First-principles data

Q: What does SCAN give for SrPtCu₄ (space group P-6m2)?
A: The volume per atom is 15.9 Å³ per atom.

Task: estimate the LDA result for HgCd₂SSe₂ (space group P3m1).
Answer: volume per atom 21.2 Å³ per atom

Q: What does HSE06 give for Si₂CGe (space group Fmm2)?
A: The volume per atom is 16.3 Å³ per atom.

Q: What does PET-MAD-S 1.6+D3(BJ) (machine-learned potential) give for NaLi3H4Se4 (space group C2)?
A: The volume per atom is 18.8 Å³ per atom.

Q: What does HSE06 give for Ti₆GeSi₂ (space group P-62m)?
A: The volume per atom is 15.7 Å³ per atom.

Q: What does PBEsol give for Sc₂S₂O₆ClF (space group Pm)?
A: The volume per atom is 16.0 Å³ per atom.

Task: estimate the SevenNet-0 (machine-learned potential) result for MgHfF₆ (space group C2/m) (remark: doubtful).
Answer: volume per atom 16.1 Å³ per atom

Q: What does rVV10 give for ZrTe2 (space group R-3m)?
A: The volume per atom is 31.9 Å³ per atom.

Task: estimate the HSE06 result for CsKCu₂Cd₂S₄ (space group Cmm2).
Answer: volume per atom 26.8 Å³ per atom

Q: What does PBEsol give for YAs2P (space group Pm)?
A: The volume per atom is 20.3 Å³ per atom.

Q: What does SevenNet-l3i5 (machine-learned potential) give for FeRh2In (space group P4/mmm) (at 6 GPa) (remark: doubtful: it relaxed to a cell whose proportions differ from the given one's by over 8%)?
A: The volume per atom is 14.9 Å³ per atom.

Q: What does PBEsol give for TaMn₄Os (space group F-43m)?
A: The volume per atom is 12.0 Å³ per atom.

Q: What does PBEsol give for TaNiCo₃Cu (space group R3m)?
A: The volume per atom is 11.6 Å³ per atom.

Q: What does PET-OMat-S (machine-learned potential) give for NiAs-type PtSn ((0001) biaxial strain, ε = +0.75%)?
A: The volume per atom is 21.0 Å³ per atom.
In experiments on unstrained PtSn (P63/mmc), the volume is 19.78 Å³/atom (diffraction).

Task: estimate the rSCAN result for Sr2PoS (space group P4/mmm).
Answer: volume per atom 34.3 Å³ per atom

Q: What does r2SCAN give for Ga7P3As3Sb (space group R3m) (+2.4% uniaxial strain along [0001])?
A: The volume per atom is 22.8 Å³ per atom.

Task: estimate the AM05+SOC result for NiAs-type NbS.
Answer: volume per atom 15.2 Å³ per atom
Experiment gives NbS (P63/mmc) a volume of 15.42 Å³/atom (diffraction).

Q: What does PET-MAD-S 1.6+D3(BJ) (machine-learned potential) give for Na3H2At (space group I4/mmm) (+2% biaxial strain in the (001) plane)?
A: The volume per atom is 21.1 Å³ per atom.

Task: estimate the PBEsol result for LaCu₄ (space group I4/mmm).
Answer: volume per atom 16.2 Å³ per atom
As measured, LaCu4 (I-4m2) has a volume of 16.92 Å³/atom (diffraction).

Task: estimate the HISS result for Ca₃La₃AsP₂S₃ (space group Cm).
Answer: volume per atom 26.2 Å³ per atom

Q: What does MACE-MPA-0 (machine-learned potential) give for LaAuCuGa (space group R3m)?
A: The volume per atom is 21.6 Å³ per atom.

Q: What does r2SCAN give for Ag₅InF₈ (space group C2/m)?
A: The volume per atom is 15.6 Å³ per atom.

Q: What does r2SCAN+rVV10 give for LiTlTiF₆ (space group P312)?
A: The volume per atom is 15.4 Å³ per atom.

Task: estimate the PBEsol result for CsRb₂NbSe₃Te (space group Cm).
Answer: volume per atom 38.0 Å³ per atom

Task: estimate the LDA result for Co2ZnGe (space group Cmmm).
Answer: volume per atom 11.2 Å³ per atom

Task: estimate the CAM-B3LYP result for YAsO₃ (space group R3m).
Answer: volume per atom 17.5 Å³ per atom

Q: What does PBEsol give for Cd₂BiSbO₆ (space group R-3)?
A: The volume per atom is 14.2 Å³ per atom.

Q: What does PET-OMAD-S (machine-learned potential) give for MgCdZn₂TeS₃ (space group Cm)?
A: The volume per atom is 23.5 Å³ per atom.

Task: estimate the SevenNet-l3i5 (machine-learned potential) result for Ta₂WTi (space group Fm-3m).
Answer: volume per atom 17.3 Å³ per atom

Q: What does r2SCAN give for Rb₂NaHgF₆ (space group Fm-3m)?
A: The volume per atom is 16.9 Å³ per atom.

Q: What does r2SCAN give for MgCd₃Hg₂S₆ (space group P3m1) (uniaxial [11-20] strain of -0.8%)?
A: The volume per atom is 25.1 Å³ per atom.

Q: What does HSE06 give for LuH₂Se₂Cl (space group P2₁/m)?
A: The volume per atom is 21.5 Å³ per atom.